{"compound": "NbWS2Se2", "space_group": "P-6m2, #187", "method": "r²SCAN+rVV10", "density of states within about 0.4 eV of the Fermi level [states/eV per atom]": 0.369}
{"compound": "rock-salt hafnium nitride", "space_group": "Fm-3m, #225", "system": "substitutional Mo on the Hf site, 1 in 16", "method": "GGA-PBEsol", "density of states within about 0.4 eV of the Fermi level [states/eV per atom]": 0.282}
{"compound": "1T-TiS2", "space_group": "P-3m1", "system": "under +3% of biaxial strain in the (0001) plane", "method": "r²SCAN+rVV10", "density of states within about 0.4 eV of the Fermi level [states/eV per atom]": 0.140}
{"compound": "L11 CoPt", "method": "GGA-PBE", "density of states within about 0.4 eV of the Fermi level [states/eV per atom]": 1.113, "spin polarisation near the Fermi level [%]": -63.42, "largest spin moment on one atom [μB]": 1.894, "experiment": "CoPt (P4/mmm): ordered moment 1.7 μB (for Co, on a powder)"}
{"compound": "TaNb2N3", "space_group": "P-6m2, #187", "method": "r²SCAN", "density of states within about 0.4 eV of the Fermi level [states/eV per atom]": 0.082}
{"compound": "oP10-iron tetraboride", "system": "substitutional C on the B site (7-fold site), 12.5% C", "method": "r²SCAN", "density of states within about 0.4 eV of the Fermi level [states/eV per atom]": 0.406}
{"compound": "ZnSiPAs", "space_group": "R3m", "system": "neutral Zn vacancy, 28-atom cell", "method": "DFT-LDA", "density of states within about 0.4 eV of the Fermi level [states/eV per atom]": 0.191}
{"compound": "ScAl2As3", "space_group": "P-6m2, #187", "method": "GGA-PBE", "density of states within about 0.4 eV of the Fermi level [states/eV per atom]": 0.271}
{"compound": "Ti5SnN6", "space_group": "C2/m, #12", "method": "GGA-PBE", "density of states within about 0.4 eV of the Fermi level [states/eV per atom]": 0.465}
{"compound": "LaRu3SiGe", "space_group": "P63/mmc, #194", "method": "DFT-LDA", "density of states within about 0.4 eV of the Fermi level [states/eV per atom]": 0.857}
{"compound": "MoGeSi", "space_group": "I4mm, #107", "system": "neutral C at an interstitial site, 27-atom cell", "method": "GGA-PBE", "density of states within about 0.4 eV of the Fermi level [states/eV per atom]": 0.221}
{"compound": "rock-salt hafnium carbide", "method": "r²SCAN", "density of states within about 0.4 eV of the Fermi level [states/eV per atom]": 0.124}
{"compound": "NbWS4", "space_group": "P-6m2, #187", "system": "neutral W vacancy, 24-atom cell", "method": "GFN1-xTB (tight binding)", "density of states within about 0.4 eV of the Fermi level [states/eV per atom]": 0.716}
{"compound": "TiSi (titanium monosilicide)", "space_group": "Cmmm, #65", "system": "neutral Ti vacancy, 32-atom cell", "method": "GGA-PBE", "density of states within about 0.4 eV of the Fermi level [states/eV per atom]": 0.665}
{"compound": "Ti2ZrTaGe4Si4", "space_group": "C222", "method": "r²SCAN", "density of states within about 0.4 eV of the Fermi level [states/eV per atom]": 0.270, "energy of mixing from TiTaGe2Si2 and TiZrGe2Si2 in the F222 structure [meV/atom]": -3.493}
{"compound": "PdTe2 (palladium ditelluride)", "space_group": "C2/m, #12", "method": "LAK", "density of states within about 0.4 eV of the Fermi level [states/eV per atom]": 0.457}
{"compound": "C40 VSi2", "space_group": "P6422", "system": "Ti substituting for V, 11.1% Ti", "method": "WC", "density of states within about 0.4 eV of the Fermi level [states/eV per atom]": 0.433}
{"compound": "TiNb2Mo2N5", "space_group": "P3m1", "method": "GGA-PBE", "density of states within about 0.4 eV of the Fermi level [states/eV per atom]": 0.394}
{"compound": "hcp Au", "space_group": "P63/mmc", "system": "Ni substituting for Au, 1 in 36", "method": "GGA-PBE", "density of states within about 0.4 eV of the Fermi level [states/eV per atom]": 0.385}
{"compound": "Pu2C3-type lanthanum sesquicarbide", "method": "PBE+D4", "density of states within about 0.4 eV of the Fermi level [states/eV per atom]": 0.656}
{"compound": "LaIrSi3", "space_group": "I4mm, #107", "system": "neutral Ir vacancy, 45-atom cell", "method": "optB86b-vdW", "density of states within about 0.4 eV of the Fermi level [states/eV per atom]": 0.335}
{"compound": "SnPtS2Te2", "space_group": "P2/m", "method": "DFT-LDA", "density of states within about 0.4 eV of the Fermi level [states/eV per atom]": 0.301}
{"compound": "NbW2MoS8", "space_group": "P-6m2", "system": "neutral S-on-W antisite, 36-atom cell", "method": "rVV10", "density of states within about 0.4 eV of the Fermi level [states/eV per atom]": 0.298}
{"compound": "Ni2Pt6GeSi3", "space_group": "Pm, #6", "method": "DFT-LDA", "density of states within about 0.4 eV of the Fermi level [states/eV per atom]": 0.299}
{"compound": "GeSb2Se4", "space_group": "R-3m", "system": "neutral Ge vacancy, 28-atom cell", "method": "GGA-PBEsol", "density of states within about 0.4 eV of the Fermi level [states/eV per atom]": 0.380}
{"compound": "Hf5CN4", "space_group": "I4/m", "method": "DFT-LDA", "density of states within about 0.4 eV of the Fermi level [states/eV per atom]": 0.266}
{"compound": "Nb3CN2", "space_group": "P6322", "method": "AM05", "density of states within about 0.4 eV of the Fermi level [states/eV per atom]": 0.351, "energy of mixing from NbN and NbC in the P63/mmc structure [meV/atom]": -19.42}
{"compound": "Zr2Ti2VN5", "space_group": "Imm2, #44", "method": "vdW-DF-cx", "density of states within about 0.4 eV of the Fermi level [states/eV per atom]": 0.513, "spin polarisation near the Fermi level [%]": 7.02, "largest spin moment on one atom [μB]": 0.431}
{"compound": "hcp Al", "space_group": "P63/mmc", "system": "Bi substituting for Al, 1 in 48", "method": "PBE+D3(BJ)", "remark": "doubtful", "density of states within about 0.4 eV of the Fermi level [states/eV per atom]": 0.377}
{"compound": "Sn3C2Ge", "space_group": "P3m1, #156", "method": "GGA-PBE", "density of states within about 0.4 eV of the Fermi level [states/eV per atom]": 0.200}
{"compound": "InGa2BP4", "space_group": "P3m1, #156", "system": "substitutional Pb on the In site, 1 in 4", "method": "GGA-PBE", "remark": "doubtful", "density of states within about 0.4 eV of the Fermi level [states/eV per atom]": 0.123}
{"compound": "TiNbCo4", "space_group": "F-43m, #216", "method": "PBE+D2", "density of states within about 0.4 eV of the Fermi level [states/eV per atom]": 1.510, "spin polarisation near the Fermi level [%]": -12.13, "largest spin moment on one atom [μB]": 0.433}